Calculated properties

2H-YCuO2 in #194 | AM05 | calculated E_gap: 2.72 eV [measured: YCuO2 (phase not stated): optical gap = 3.5 eV]
CsRb3Ni2O4 in Amm2 | r2SCAN50 | calculated E_gap: 7.41 eV
RbNbSe3 in Cmc21, -1% biaxial strain in the (001) plane | AM05 | calculated E_gap: 0.00 eV
MgPbSn2Te4 in #10 | DFT (PBEsol) | calculated E_gap: 0.00 eV
MnCo7 in #225 | HSE03 | calculated E_gap: 0.00 eV
Cu2HgCl3I in #1 | HSE06 hybrid DFT | calculated E_gap: 1.84 eV
LiS8 in #5 | AM05 | calculated E_gap: 0.00 eV
Cr3ReFe2Al2 in #69 | r2SCAN meta-GGA | calculated E_gap: 0.00 eV
CdI2-type silicon disulfide in #164, uniaxial [11-20] strain of -0.5% | ωB97X | calculated E_gap: 6.84 eV
Mg3CdS4 in #166, cell parameters taken from Mg3ZnS4 | DD-r2SCANH | calculated E_gap: 3.64 eV
titanium orthosilicate (TiSiO4) in #119, cell parameters taken from TiGeO4 | AM05 | calculated E_gap: 2.06 eV
RuPdGa2 in Fm-3m | DFT (PBEsol) | calculated E_gap: 0.00 eV
Mg3La2Ag in Pmm2 | HSE03 | calculated E_gap: 0.00 eV
KMg4Sb3 in #166 | r2SCAN meta-GGA | calculated E_gap: 0.98 eV
Ti3Zn6Si2Ge in C2/m | r2SCAN meta-GGA | calculated E_gap: 0.00 eV
HfPt2S5Se in #156 | HSE06+D3(BJ) | calculated E_gap: 0.25 eV
BaHgAsH in #129, -1.5% equibiaxial strain in (001), other strain components zero | HSE03 (remark: doubtful: it relaxed to a cell whose proportions differ from the given one's by over 8%) | calculated E_gap: 0.00 eV
La2SeF2Cl2 in #166, +2.4% [1-100] uniaxial strain, lateral dimensions fixed | optB88-vdW | calculated E_gap: 2.62 eV
CsK2In2I5 in #12 | GW (G0W0@PBEsol) | calculated E_gap: 3.30 eV
TiTaNb in #156 | HSE06 hybrid DFT | calculated E_gap: 0.00 eV
ZrSi2C3 in #44 | LAK | calculated E_gap: 0.90 eV
CaNiC2 in #38 | r2SCAN meta-GGA | calculated E_gap: 0.00 eV
δ-gallium(II) selenide in #186, uniaxial [1-100] strain of -2% | vdW-DF-cx | calculated E_gap: 1.08 eV [measured: GaSe (P63mc): band gap = 3.5 eV (film, 1 layer, 77 K, scanning tunnelling spectroscopy)]
Sc4SbS4 in #87, cell parameters taken from Sc4AsS4 | HSE06 hybrid DFT | calculated E_gap: 0.00 eV